Calculated properties

TlFeSe2 (space group C2/m) (-1% uniaxial strain along [010]) was studied in hybrid DFT (HSE06) (remark: not the ground state; doubtful: this method may have relaxed the cell to another structure than the given one), where its density of states within about 0.2 eV of the Fermi level equals 0.162 states/eV per atom.

Within HSEsol, Cs4MoS4 (space group P-43m) (on the lattice of Rb4MoS4) is found to have a largest spin moment on one atom of 1.492 μB.

Within DFT (PBEsol), CdSrCrSnO6 (space group F-43m) is found to have a volume of 11.9 Å³/atom.

intermetallic Cd6Ni2Pt (space group P-3m1) was studied in MACE-MPA-0 (machine-learned potential), where its formation energy equals 0.00 eV/atom.

Within DFT (PBEsol), tantalum molybdenum nitride (TaMoN2) (space group Pmm2) (Pmm2-type order, 50% pairs of dissimilar atoms) is found to have a volume of 10.3 Å³/atom.

Within DFT-LDA, intermetallic Ag2CuAl6 (space group Immm) is found to have a density of states within about 0.2 eV of the Fermi level of 0.299 states/eV per atom.

intermetallic AuNi4 (space group Immm) was studied in MACE-MPA-0 (machine-learned potential), where its formation energy equals 0.09 eV/atom.

Co3RuGeSi3 (space group R3) was studied in DFT (r2SCAN) (remark: doubtful: it includes the strain energy of another functional's geometry), where its formation energy equals -0.40 eV/atom.

Within DFT (PBEsol), molybdenum chromium carbide (Mo2Cr3C2) (space group C2/m) is found to have a formation energy of -0.15 eV/atom.

Within hybrid DFT (HSE06), intermetallic W2Co3PtNi2 (space group Pmm2) (uniaxially strained by +1.5% along [001]) is found to have a calculated band gap of 0.00 eV.

intermetallic V3Ga3Al2 (space group Pmmm) was studied in DFT (PBEsol) (remark: without LO-TO splitting), where its highest zone-center phonon frequency equals 348 cm-1.

vanadium zinc oxide (V2ZnO) (space group Cmcm) was studied in DFT (r2SCAN), where its density of states within about 0.2 eV of the Fermi level equals 0.528 states/eV per atom.

V5Ge (space group Cmmm) was studied in SCAN, where its density of states within about 0.2 eV of the Fermi level equals 0.854 states/eV per atom.

cesium rubidium chloride (Cs3RbCl4) (space group Im-3m) was studied in SCAN, where its formation energy equals -2.23 eV/atom.

Within PET-OMat-S (machine-learned potential), intermetallic NbMo2Pt2Al6 (space group Cm) is found to have a volume of 15.6 Å³/atom.

Mg3Sn3Se2Te4 (space group C2/m) was studied in PET-MAD-S 1.6 (machine-learned potential), where its volume equals 27.9 Å³/atom.

Within DFT (r2SCAN), InB2NSb2 (space group Cm) is found to have a density of 5.767 g/cm³, a mean distance to the nearest neighbour of 2.016 Å, a lattice constant a of 12.02 Å, a lattice constant b of 2.841 Å, a lattice constant c of 6.754 Å and a β of the conventional cell of 100.2 °.

Within DFT (r2SCAN), TaYN2O (space group P4mm) (external pressure of 2.5 GPa) is found to have a mean electron effective mass of 0.25 m_e.

Measurements on LuSF (R-3m) find a volume of 18.72 Å³/atom (diffraction). Within PET-OMAD-S+D3(BJ) (machine-learned potential), LuSF (space group P4/nmm) is found to have a volume of 14.7 Å³/atom.

tantalum aluminum carbide (Ta5Al2C3) (space group R-3m) was studied in SevenNet-l3i5 (machine-learned potential), where its elastic constant C44 equals 83.51 GPa, its Poisson's ratio (Hill average) equals 0.324, its longitudinal speed of sound in a polycrystal equals 4.992 km/s, its transverse speed of sound in a polycrystal equals 2.546 km/s and its elastic Debye temperature equals 353.5 K.

intermetallic NbRh2Co (space group P4/mmm) was studied in DFT-LDA, where its volume equals 13.1 Å³/atom.

Within DFT (r2SCAN), PtB2SiO6 (space group R-3) is found to have a formation energy of -1.95 eV/atom.

UNiP2 (space group P4/nmm) was studied in DFT (PBEsol), where its density of states within about 0.2 eV of the Fermi level equals 1.291 states/eV per atom, its spin polarisation near the Fermi level equals 63.89 %, its shear modulus (Hill average) equals 72.40 GPa, its Young's modulus (Hill average) equals 188.3 GPa, its elastic constant C11 equals 262.9 GPa and its elastic constant C12 equals 103.4 GPa.

Within HSE12, intermetallic ZnRh7 (space group Fm-3m) is found to have a lowest optical phonon at the zone centre (negative if imaginary) of 118.8 cm⁻¹.